DFT results

## ordered SnS1.5Se0.5 (space group Ima2, no. 46), substitutional As on the Se site, site fraction 1/4
PBEsol results
unit-cell parameter a: 7.357 Å
b lattice parameter: 10.57 Å
c-axis length: 7.331 Å
⟨dNN⟩ (dopant site, 3-fold coordination): 2.731 Å
change in average atomic volume: -0.831 %

## GaIn5Se6 (space group Cm, no. 8)
r2SCAN+D3(BJ) results
unit-cell parameter a: 16.94 Å
b lattice parameter: 3.971 Å
c-axis length: 12.41 Å
ρ_calc: 5.388 g/cm³
mean NN distance: 2.593 Å
β (conventional cell): 124.4 °

## Ge2HfO8Zr (space group P422, no. 89)
PBEsol results
unit-cell parameter a: 5.098 Å
c-axis length: 4.692 Å

## Au4BiPb (space group I-4m2, no. 119), substitutional In on the Bi site, biaxial ε∥ = -0.8% on (001), doping level 1/4
PBE results
unit-cell parameter a: 5.697 Å
c-axis length: 8.093 Å
⟨dNN⟩ (dopant site, 16-fold coordination): 3.366 Å
change in average atomic volume: -0.666 %

## CoTa2 (space group I4/mcm, no. 140)
PBEsol results
unit-cell parameter a: 6.059 Å
c-axis length: 4.920 Å
ρ_calc: 15.48 g/cm³
mean NN distance: 2.543 Å
shortest nearest-neighbor distance: 2.460 Å
observed: a = 6.116, c = 4.969 Å (diffraction)

## ordered PtGe0.5Si0.5 (space group P21/m, no. 11)
PBE results
unit-cell parameter a: 5.733 Å
b lattice parameter: 3.686 Å
c-axis length: 6.114 Å
β (conventional cell): 90.34 °

## CdClHO (space group P63mc, no. 186), substitutional Ag on the Cd site, site fraction 1/8
PBEsol results
unit-cell parameter a: 3.657 Å
c-axis length: 10.20 Å
⟨dNN⟩ (dopant site, 3-fold coordination): 2.300 Å
change in average atomic volume: -0.523 %

## Al3C3In (space group P-6m2, no. 187)
LDA results
unit-cell parameter a: 3.376 Å
c-axis length: 9.359 Å

## Hf2IrAgSn2 (space group R3m)
LDA results
unit-cell parameter a: 4.454 Å
c-axis length: 21.75 Å

## β-AgI (space group P63mc, no. 186), substitutional Br on the I site, site fraction 1/18
PBEsol results
unit-cell parameter a: 4.548 Å
c-axis length: 7.428 Å
⟨dNN⟩ (dopant site, 4-fold coordination): 2.702 Å
change in average atomic volume: -0.762 %

## BaO6SrTiZr (space group F-43m, no. 216)
PBE results
unit-cell parameter a: 8.178 Å

## zinc-blende MgSe, substitutional I on the Se site, 3.7% I doping
r²SCAN results
unit-cell parameter a: 5.961 Å
⟨dNN⟩ (dopant site, 4-fold coordination): 2.914 Å
change in average atomic volume: 1.106 %

## ordered Si0.0625Ge0.9375 (space group P3m1, no. 156)
PBEsol results
unit-cell parameter a: 4.002 Å
c-axis length: 26.23 Å

## SnSi5C6 (space group P3m1)
PBE results
unit-cell parameter a: 3.177 Å
c-axis length: 15.68 Å

## As3Ga2In2Sb (space group Cm, no. 8)
PBEsol results
unit-cell parameter a: 7.317 Å
b lattice parameter: 4.231 Å
c-axis length: 14.14 Å
ρ_calc: 5.512 g/cm³
mean NN distance: 2.545 Å
average distance d_avg from Sb to the 4 nearest atoms: 2.756 Å

## ordered Si0.5Sn0.5 (space group P63mc, no. 186)
PBE results
unit-cell parameter a: 4.273 Å
c-axis length: 7.037 Å
ρ_calc: 4.380 g/cm³
mean NN distance: 2.621 Å
shortest distance between non-H atoms: 2.621 Å

## AsGaInP (space group Cm, no. 8), substitutional Si on the In site (next to 1 As and 3 P), site fraction 1/9
PBE results
unit-cell parameter a: 13.62 Å
b lattice parameter: 4.125 Å
c-axis length: 11.68 Å
⟨dNN⟩ (dopant site, 4-fold coordination): 2.342 Å
change in average atomic volume: -0.891 %

## O2Sn (space group P3121, no. 152)
PBEsol results
unit-cell parameter a: 5.234 Å
c-axis length: 6.248 Å
ρ_calc: 5.065 g/cm³
mean NN distance: 1.951 Å
shortest nearest-neighbor distance: 1.951 Å
observed: O2Sn (cassiterite, P42/mnm): density = 6.99 g/cm³ (pure material)

## 2H-S2Sn (space group P-3m1, no. 164)
PBE+D3(BJ) results
unit-cell parameter a: 3.669 Å
c-axis length: 5.789 Å
ρ_calc: 4.500 g/cm³
mean NN distance: 2.583 Å
mean interlayer d-spacing: 5.789 Å
observed: a = 3.65, c = 5.88 Å (hexagonal), density = 4.5 g/cm³ (hexagonal)

## CoNiSi4 (space group R-3m, no. 166), substitutional Cu on the Si site (10-fold site), site fraction 1/16
PBE results
unit-cell parameter a: 3.808 Å
c-axis length: 18.73 Å
⟨dNN⟩ (dopant site, 10-fold coordination): 2.550 Å
change in average atomic volume: 0.551 %

## GaAl2BP4 (space group Pmm2), Ge substituting for B, 1 in 4
r²SCAN results
unit-cell parameter a: 3.719 Å
b lattice parameter: 3.769 Å
c-axis length: 10.63 Å
⟨dNN⟩ (dopant site, 4-fold coordination): 2.427 Å
change in average atomic volume: 3.098 %

## LaAsO3 (space group P21/m)
PBE results
unit-cell parameter a: 4.462 Å
b lattice parameter: 5.405 Å
c-axis length: 6.293 Å
ρ_calc: 5.958 g/cm³
mean NN distance: 1.956 Å
β (conventional cell): 105.9 °
observed: a = 4.429, b = 5.314, c = 6.228 Å (single crystal, on the paper's own axes)

## wurtzite AlP (space group P63mc, no. 186), substitutional Ge on the P site, site fraction 1/18
PBEsol results
unit-cell parameter a: 3.867 Å
c-axis length: 6.397 Å
⟨dNN⟩ (dopant site, 4-fold coordination): 2.449 Å
change in average atomic volume: 0.852 %

## MoNbSe4 (space group P-6m2, no. 187)
rev-vdW-DF2 results
unit-cell parameter a: 3.376 Å
c-axis length: 12.91 Å

## TiNbAlC (space group P-6m2), under +0.5% of biaxial strain in the (0001) plane
PBEsol results
unit-cell parameter a: 3.065 Å
c-axis length: 13.76 Å

## wurtzite CdO (space group P63mc), Y substituting for Cd, under -1% of biaxial strain in the (0001) plane, 1 in 18
PBEsol results
unit-cell parameter a: 3.601 Å
c-axis length: 5.806 Å
⟨dNN⟩ (dopant site, 4-fold coordination): 2.141 Å
change in average atomic volume: 0.433 %

## ordered Hg0.75Zn0.25Te (space group P-43m, no. 215), substitutional Al on the Hg site, 16.7% Al doping
PBEsol results
unit-cell parameter a: 6.403 Å
⟨dNN⟩ (dopant site, 4-fold coordination): 2.711 Å
change in average atomic volume: -0.065 %

## CHfNTi (space group R3m, no. 160)
r²SCAN results
unit-cell parameter a: 3.144 Å
c-axis length: 15.37 Å

## Bi2Pt (space group P31m, no. 157), substitutional Sn on the Bi site (site 2 of 3), site fraction 1/18
PBEsol results
unit-cell parameter a: 6.583 Å
c-axis length: 6.086 Å
⟨dNN⟩ (dopant site, 3-fold coordination): 2.733 Å
change in average atomic volume: -0.435 %

## AlB2-type HfB2 (space group P6/mmm), Cl substituting for B, 1 in 16
PBEsol results
unit-cell parameter a: 3.187 Å
c-axis length: 3.477 Å
⟨dNN⟩ (dopant site, 3-fold coordination): 2.159 Å
change in average atomic volume: 4.778 %

## Cd2Pb3S3Te2 (space group Cm, no. 8)
PBEsol results
unit-cell parameter a: 7.279 Å
b lattice parameter: 4.203 Å
c-axis length: 17.20 Å

## Cd2HgS3 (space group I-4m2, no. 119), substitutional Al on the Hg site, site fraction 1/5
PBEsol results
unit-cell parameter a: 4.138 Å
c-axis length: 17.41 Å
⟨dNN⟩ (dopant site, 4-fold coordination): 2.290 Å
change in average atomic volume: -0.829 %